Computed values

Compound; Symmetry; Case; Method; Remark; Result; measured
Lu3TlC; Pm-3m; -; DFT-r2SCAN; -; "Poisson's ratio (Hill) 0.164; vL (polycrystal) 4.230 km/s; transverse elastic wave velocity in the polycrystal 2.681 km/s; Debye characteristic temperature from elastic data 315.3 K"; -
Ba2IrPdO6; Fm-3m; on the lattice of Ba2IrNiO6; DFT-PBEsol; doubtful; "Poisson's ratio (Hill) 0.386; vL (polycrystal) 5.299 km/s; transverse elastic wave velocity in the polycrystal 2.287 km/s; Debye characteristic temperature from elastic data 330.0 K"; -
TaRuCoCu; Pmmm, orthorhombic; -; DFT-PBEsol; -; "Poisson's ratio (Hill) 0.308; vL (polycrystal) 5.543 km/s; transverse elastic wave velocity in the polycrystal 2.921 km/s; Debye characteristic temperature from elastic data 414.4 K"; -
γ-CuCl; -; -; GFN1-xTB (tight binding); -; "Poisson's ratio (Hill) 0.401; vL (polycrystal) 4.411 km/s; transverse elastic wave velocity in the polycrystal 1.792 km/s; Debye characteristic temperature from elastic data 219.3 K"; Poisson's ratio 0.396 (zincblende, Hill average from single-crystal stiffnesses, ultrasonic pulse), longitudinal speed of sound 3.512 km/s (zincblende, Hill average from single-crystal stiffnesses, ultrasonic pulse), transverse speed of sound 1.456 km/s (zincblende, Hill average from single-crystal stiffnesses, ultrasonic pulse), Debye temperature 180 K (from elastic constants, from measured elastic constants with the piezoelectric term)
B1 NaCl; -; -; vdW-DF2; -; "Poisson's ratio (Hill) 0.246; vL (polycrystal) 5.062 km/s; transverse elastic wave velocity in the polycrystal 2.939 km/s; Debye characteristic temperature from elastic data 340.9 K"; Poisson's ratio 0.252 (halite), longitudinal speed of sound 4.5 km/s (halite, isotropic polycrystal average), transverse speed of sound 2630 m/s, or 2.63 km/s (halite), Debye temperature 280 K (halite)
Rb₃CrH₆; Fm3̄m, cubic; -; DFT-r2SCAN; -; "Poisson's ratio (Hill) 0.247; vL (polycrystal) 3.688 km/s; transverse elastic wave velocity in the polycrystal 2.137 km/s; Debye characteristic temperature from elastic data 273.5 K"; -
CaY₂O₄; Fd3̄m, cubic; -; DFT-PBEsol; -; "Poisson's ratio (Hill) 0.322; vL (polycrystal) 6.548 km/s; transverse elastic wave velocity in the polycrystal 3.358 km/s; Debye characteristic temperature from elastic data 449.0 K"; -
B1 ScSb; -; -; DFT-r2SCAN; -; "Poisson's ratio (Hill) 0.257; vL (polycrystal) 4.795 km/s; transverse elastic wave velocity in the polycrystal 2.742 km/s; Debye characteristic temperature from elastic data 308.4 K"; -
SnSTe; F-43m; -; DFT-r2SCAN; -; "Poisson's ratio (Hill) 0.286; vL (polycrystal) 3.340 km/s; transverse elastic wave velocity in the polycrystal 1.827 km/s; Debye characteristic temperature from elastic data 196.7 K"; -
ordered Ge₀.₅Sn₂.₅N₄; F4̄3m, cubic; -; DFT-PBEsol; -; "Poisson's ratio (Hill) 0.254; empirical Vickers hardness estimate 16.22 GPa; vL (polycrystal) 6.683 km/s; transverse elastic wave velocity in the polycrystal 3.838 km/s; Debye characteristic temperature from elastic data 544.6 K"; -
Zr3Pd; Pm-3n; -; DFT-PBEsol; -; "Poisson's ratio (Hill) 0.392; vL (polycrystal) 4.540 km/s; transverse elastic wave velocity in the polycrystal 1.917 km/s; Debye characteristic temperature from elastic data 238.7 K"; -
BeCu₃Te₄; P4̄3m, cubic; -; DFT-HSE06; -; "Poisson's ratio (Hill) 0.404; vL (polycrystal) 3.479 km/s; transverse elastic wave velocity in the polycrystal 1.399 km/s; Debye characteristic temperature from elastic data 162.7 K"; -
vacancy-ordered double perovskite Cs₂PtBr₆; -; -; DFT-PBEsol; -; "Poisson's ratio (Hill) 0.255; vL (polycrystal) 1.946 km/s; transverse elastic wave velocity in the polycrystal 1.117 km/s; Debye characteristic temperature from elastic data 114.8 K"; -
ZnTiF₆; Fm3̄m, cubic; -; AM05; -; "Poisson's ratio (Hill) 0.326; vL (polycrystal) 6.595 km/s; transverse elastic wave velocity in the polycrystal 3.348 km/s; Debye characteristic temperature from elastic data 455.4 K"; -
LiZrRhPb; F4̄3m, cubic; -; DFT-PBEsol; -; "Poisson's ratio (Hill) 0.300; vL (polycrystal) 4.537 km/s; transverse elastic wave velocity in the polycrystal 2.423 km/s; Debye characteristic temperature from elastic data 313.2 K"; -
Sr₃MgO₄; Pm3̄m, cubic; -; DFT-PBEsol; -; "Poisson's ratio (Hill) 0.235; vL (polycrystal) 6.340 km/s; transverse elastic wave velocity in the polycrystal 3.731 km/s; Debye characteristic temperature from elastic data 493.7 K"; -
rocksalt GaN; Fm3̄m, cubic; -; DFT-PBEsol; -; "Poisson's ratio (Hill) 0.226; vL (polycrystal) 7.705 km/s; transverse elastic wave velocity in the polycrystal 4.582 km/s; Debye characteristic temperature from elastic data 716.0 K"; "GaN (P63mc): longitudinal speed of sound 7.799 km/s (single crystal, average of measured single-crystal elastic constants), transverse speed of sound 4.44 km/s (from the single-crystal elastic constants), Debye temperature 600 K (298 K); GaN (wurtzite, P63mc): Poisson's ratio 0.23"
ordered Hf₃Ge₀.₅Si₀.₅; Pm3̄, cubic; -; DFT-r2SCAN; -; "Poisson's ratio (Hill) 0.304; vL (polycrystal) 3.964 km/s; transverse elastic wave velocity in the polycrystal 2.103 km/s; Debye characteristic temperature from elastic data 259.5 K"; -
Pb2Ta2O7; Fd-3m; on the lattice of Ca2Ta2O7; DFT-r2SCAN; -; "Poisson's ratio (Hill) 0.314; vL (polycrystal) 5.933 km/s; transverse elastic wave velocity in the polycrystal 3.090 km/s; Debye characteristic temperature from elastic data 438.1 K"; -
ordered ZrI₂.₅Br₀.₅; Amm2, orthorhombic; lattice fixed to that of Zr₂I₅Cl; rVV10; -; Poisson's ratio (Hill) 0.241; -
Cs₂ScRuO₆; Fm3̄m, cubic; -; DFT (LDA); -; "Poisson's ratio (Hill) 0.282; vL (polycrystal) 6.317 km/s; transverse elastic wave velocity in the polycrystal 3.479 km/s; Debye characteristic temperature from elastic data 488.1 K"; -
La₆InSe₈; Fm3̄m, cubic; -; DFT-PBEsol; -; "Poisson's ratio (Hill) 0.315; vL (polycrystal) 4.030 km/s; transverse elastic wave velocity in the polycrystal 2.093 km/s; Debye characteristic temperature from elastic data 227.3 K"; -
cubic inverse perovskite Ca₃GeO; -; -; DFT-HSE06; -; "Poisson's ratio (Hill) 0.161; vL (polycrystal) 6.402 km/s; transverse elastic wave velocity in the polycrystal 4.068 km/s; Debye characteristic temperature from elastic data 482.8 K"; -
GaSeO; P1, triclinic; -; DFT-r2SCAN; -; "Poisson's ratio (Hill) 0.336; vL (polycrystal) 4.281 km/s; transverse elastic wave velocity in the polycrystal 2.128 km/s; Debye characteristic temperature from elastic data 277.8 K"; -
C₁₆H₈Br₂As₂O₂; P2₁/c, monoclinic; -; rVV10; -; Poisson's ratio (Hill) 0.315; -
LaAuO₃; Pm3̄m, cubic; -; vdW-DF-cx; -; Poisson's ratio (Hill) 0.393; -
LiCN; Pmmn; -; DFT-PBEsol; doubtful; "Poisson's ratio (Hill) 0.255; transverse elastic wave velocity in the polycrystal 3.490 km/s"; -
TaCoSi; F4̄3m, cubic; -; DFT-PBEsol; -; "Poisson's ratio (Hill) 0.265; vL (polycrystal) 6.122 km/s; transverse elastic wave velocity in the polycrystal 3.462 km/s; Debye characteristic temperature from elastic data 470.6 K"; -
pyrite PtP₂; -; -; optB88-vdW; -; "Poisson's ratio (Hill) 0.214; vL (polycrystal) 6.081 km/s; transverse elastic wave velocity in the polycrystal 3.668 km/s; Debye characteristic temperature from elastic data 477.7 K"; -
Sr₂UNiO₆; Fm3̄m, cubic; -; DFT-r2SCAN; doubtful; "Poisson's ratio (Hill) 0.321; vL (polycrystal) 5.481 km/s; transverse elastic wave velocity in the polycrystal 2.812 km/s; Debye characteristic temperature from elastic data 392.5 K"; -
ZnTiBr₆; Fm3̄m, cubic; -; vdW-DF; -; "Poisson's ratio (Hill) 0.338; vL (polycrystal) 3.536 km/s; transverse elastic wave velocity in the polycrystal 1.749 km/s; Debye characteristic temperature from elastic data 176.2 K"; -
ScNi₂; Fd3̄m, cubic; -; DFT-r2SCAN; -; "Poisson's ratio (Hill) 0.310; vL (polycrystal) 6.058 km/s; transverse elastic wave velocity in the polycrystal 3.179 km/s; Debye characteristic temperature from elastic data 445.9 K"; -